DFT results

At the HSE06@PBE level, an isolated sheet of Ge2Sb2Se5 (P-3m1, No. 164) (1-layer) shows a theoretical smallest direct gap of 0.926 eV.
According to HSEsol, the (110) surface of CsCl-type CsH (Pm-3m) (5.4 Å film) has a theoretical smallest direct gap of 3.493 eV. As measured, CsH (Fm-3m) has a band gap of 4.4 eV (at zero pressure).
According to vdW-DF-C09, the (11-20) surface of TlYS2 (R-3m) (5.9 Å film) has a theoretical smallest direct gap of 1.151 eV.
At the GGA-PBEsol level, K2PtH4 (I4/mmm, No. 139) shows a theoretical smallest direct gap of 2.630 eV.
According to LDA, diamond cubic Si (Fd-3m) has a theoretical smallest direct gap of 2.528 eV. In experiments on Si (Fd-3m), the smallest direct gap is 3.4 eV (298 K, at Γ).
According to HSEsol, the (10-10) surface of H4NF (P63mc) (3.8 Å film) has a theoretical smallest direct gap of 7.417 eV.
According to r2SCAN+D3(BJ), a sheet of PbF4 (I4/mmm) (2 layers) has a theoretical smallest direct gap of 3.226 eV.
According to HSE06, MgScAlO4 (R3m) has a theoretical smallest direct gap of 5.915 eV.
According to r²SCAN, a sheet of ScInSe3 (P3m1) (1 layer) has a theoretical smallest direct gap of 1.177 eV.
At the GGA-PBEsol level, cadmium germanium nitride(11-20) surface (P3m1, No. 156) (6.6 Å thin film) shows a theoretical smallest direct gap of 0.264 eV.
According to HSE06@PBE, a sheet of WMo3O12 (Cm) (1 layer) has a theoretical smallest direct gap of 3.707 eV.
At the B3LYP level, thortveitite-type cadmium pyrovanadate(110) surface (5.5 Å thin film) shows a theoretical smallest direct gap of 4.405 eV.
At the PBE+D2 level, FeSi-type ruthenium monosilicide shows a theoretical smallest direct gap of 0.330 eV. Experimentally, it has a band gap of 0.31 eV (activated resistivity).
According to GGA-PBE, Li2TaNbO6 (R-3, No. 148) has a theoretical smallest direct gap of 3.026 eV.
At the GGA-PBEsol level, wurtzite indium mononitride(10-10) surface (6.2 Å thin film) shows a theoretical smallest direct gap of 0.803 eV. Measurements on bulk InN (wurtzite, P63mc) find a band gap of 0.7 eV (298 K, approximate).
At the WC level, BiCuSeO (P4/nmm, No. 129) shows a theoretical smallest direct gap of 0.240 eV.
According to LDA, WMoS4 (Cm, No. 8) has a theoretical smallest direct gap of 1.547 eV. In the lab, WMoS4 (alloy, P63/mmc) shows a smallest direct gap of 1.85 eV (photoluminescence).
According to HSE06@PBE, an isolated sheet of boron nitride (Fmm2, No. 42) (layer count 5) has a theoretical smallest direct gap of 5.813 eV. Measurements on BN (hexagonal (h-BN), P63/mmc) find a smallest direct gap of 6.4 eV (film, 300 K, photocurrent spectroscopy).
According to LDA, Al2PAs (R3m, No. 160) has a theoretical smallest direct gap of 2.097 eV.
At the HSE06@PBE level, the (001) surface of HfZrO4 (P21) (5.3 Å film) shows a theoretical smallest direct gap of 3.735 eV.
At the HSE06@PBE level, an isolated sheet of 1T-stannic selenide (layer count 4) shows a theoretical smallest direct gap of 1.477 eV. When bulk SnSe2 (CdI2 type, P-3m1) is measured, the smallest direct gap is 1.97 eV (single crystal, 77 K, allowed direct transitions, optical absorption edge).
At the HSE06@PBE level, BaSrO2(110) surface (P4/mmm, No. 123) (13.6 Å thin film) shows a theoretical smallest direct gap of 3.269 eV.
At the r²SCAN level, Cd5SeTe4(010) surface (R3m, No. 160) (9.1 Å thin film) shows a theoretical smallest direct gap of 1.840 eV. Experimentally, bulk Cd5SeTe4 (alloy, F-43m) has a band gap of 1.43 eV (photoluminescence).
At the LDA level, B2NP(11-20) surface (R3m, No. 160) (8.7 Å thin film) (remark: doubtful: the gap is so narrow that the bands may be crossed or inverted) shows a theoretical smallest direct gap of 0.853 eV.